Simulation summary

[LDA] ZrCu2Ag (Fm-3m): density of states within about 0.2 eV of the Fermi energy = 0.753 states/eV per atom, mean Fermi speed = 4.092 10⁵ m/s
[rev-vdW-DF2] 4H-Au (P63/mmc): density of states within about 0.2 eV of the Fermi energy = 0.287 states/eV per atom, mean Fermi speed = 13.25 10⁵ m/s
[PET-OMAD-S (machine-learned potential)] Ga3P2As (P3m1): K_0 = 73 GPa
[PBE+D3(BJ)] ordered In0.75Ga0.25Se0.75S0.25 (P3m1), (0001) biaxial strain, ε = +1%: strain energy = 1.408 meV atom⁻¹, ⟨σ_∥⟩ (tension positive) = 0.836 GPa
[PBE] CoPt6Si (P4/mmm): net spin moment = 0.00 μ_B/atom
[PBE] Zr2HfO6 (P-3m1), at p = 7.5 GPa (remark: without LO-TO splitting): top zone-centre optical mode = 617 cm-1
[LAK] ZrTi2Nb2N5 (R3m), -1.2% uniaxial strain along [0001] (remark: doubtful: the k-mesh, or the interpolation on it, may be too coarse): density of states within about 0.2 eV of the Fermi energy = 0.431 states/eV per atom
[r2SCAN] NaAu4Sb2 (R-3m): calculated density = 10.96 g/cm³, mean nearest-neighbour (NN) spacing = 2.825 Å, lattice parameter along the a axis = 4.636 Å, lattice constant c = 25.76 Å, avg. 1NN shell distance (Au site) = 2.946 Å
[r2SCAN] Sr3ZrTi2O9 (P4/mmm), +2% biaxial strain in the (110) plane, other dimensions held: mean nearest-neighbour (NN) spacing = 2.157 Å, shortest center-to-vertex distance in the Ti coordination polyhedron = 1.949 Å, maximum first-shell Ti–neighbour separation r_max = 2.026 Å
[PBEsol] MnS (R-3m) (remark: doubtful): E_f = -0.51 eV per atom; vs expt.: MnS (cubic): formation enthalpy -214.2 kJ/mol (298 K)
[BLYP] CaZnO2 (P3m1): cell volume per atom = 15.5 Å^3/atom
[MACE-MPA-0 (machine-learned potential)] KYSn2O6 (Fm-3m): lowest zone-center optical phonon frequency (negative if imaginary) = -285.3 cm-1
[PBEsol] Ti2IrRuSi4 (Pm): cell volume per atom = 13.8 Å^3/atom
[vdW-DF] ZrCo2 (Fd-3m): computed energy gap = 0.00 eV
[r2SCAN] YGa3Al2N6 (P3m1): cell volume per atom = 12.0 Å^3/atom
[HSE06@PBE] Ga6P5As (Cm): computed minimum direct band gap = 1.687 eV
[PBEsol] RbYCdN2 (P222), (100) biaxial strain, ε = -2.4% (remark: doubtful): directionally averaged hole effective mass (harmonic mean) = 1.243 mₑ
[SevenNet-0 (machine-learned potential)] SbFeO2F2 (C2/c), ε_biax = +2% in the (100) plane, all other strains zero: strain energy = 4.390 meV atom⁻¹, ⟨σ_∥⟩ (tension positive) = 2.442 GPa
[PBEsol] 4H-Si, (11-20) biaxial strain, ε = +2% (remark: doubtful: the gap is so narrow that the bands may be inverted): directionally averaged hole effective mass (harmonic mean) = 0.267 mₑ; vs expt.: unstrained Si (Fd-3m): hole mass 0.49 m_e (300 K)
[AM05] Mn3Ga (Pm-3m): density of states within about 0.2 eV of the Fermi energy = 1.400 states/eV per atom, mean Fermi speed = 2.011 10⁵ m/s, spin polarisation in the vicinity of the Fermi level = 47.87 %, maximum site-projected spin moment = 1.441 Bohr magnetons; vs expt.: Mn3Ga (D0_22, I4/mmm): ordered moment 3.29 μB (for Mn, 2b site, total magnitude, tilted 21 deg from c-axis, neutron diffraction)
[PBE] Li4GaBSb2 (R-3m), at p = 6 GPa: lattice parameter along the a axis = 4.416 Å, lattice constant c = 43.12 Å, calculated density = 4.813 g/cm³, mean nearest-neighbour (NN) spacing = 2.604 Å, shortest center-to-vertex distance in the Sb coordination polyhedron = 2.568 Å, maximum first-shell Sb–neighbour separation r_max = 3.167 Å
[rev-vdW-DF2] monoclinic TaTe2 (C2/m), (001) biaxial strain, ε = -1.5%: computed energy gap = 0.00 eV; vs expt.: unstrained TaTe2 (C2/m): band gap 0 eV (metallic, no gap)
[RPBE] AgZn2OH3 (P4/mmm): density of states within about 0.2 eV of the Fermi energy = 0.102 states/eV per atom
[PBE] lithium niobite (LiNbO2): computed energy gap = 1.65 eV
[PBEsol] ordered Zr0.5Ti0.5O2 (Cmmm), shear strain of +1.5% between the [100] and [010] directions: lowest zone-center optical phonon frequency (negative if imaginary) = -165.5 cm-1
[vdW-DF-C09] rutile MgF2, +1.6% uniaxial deformation along [110], cell otherwise fixed: computed energy gap = 6.75 eV; vs expt.: unstrained MgF2 (P42/mnm): optical gap 11.8 eV (single crystal, approximate one-photon absorption edge)
[LDA] HfSnO4 (Pmma): electron band mass = 0.78 mₑ
[rev-vdW-DF2] Sn4Si4C5Ge3 (P3m1), (10-10) biaxial strain, ε = +0.75%: cell volume per atom = 17.6 Å^3/atom
[SevenNet-0 (machine-learned potential)] Sn3HfZr2O9 (Cmmm): lowest zone-center optical phonon frequency (negative if imaginary) = -192.6 cm-1
[PW91] Pb2HfSnO6 (Fm-3m) (remark: doubtful: it includes the strain energy of another functional's geometry): E_f = -1.96 eV per atom
[GLLB-SC] GeSi4C7 (P-6) (remark: doubtful): directionally averaged hole effective mass (harmonic mean) = 0.293 mₑ
[LDA] TaNbC2 (R-3m), +2.25% biaxial strain in the (0001) plane: density of states within about 0.2 eV of the Fermi energy = 0.340 states/eV per atom, mean Fermi speed = 7.397 10⁵ m/s, strain energy = 20.18 meV atom⁻¹, ⟨σ_∥⟩ (tension positive) = 13.58 GPa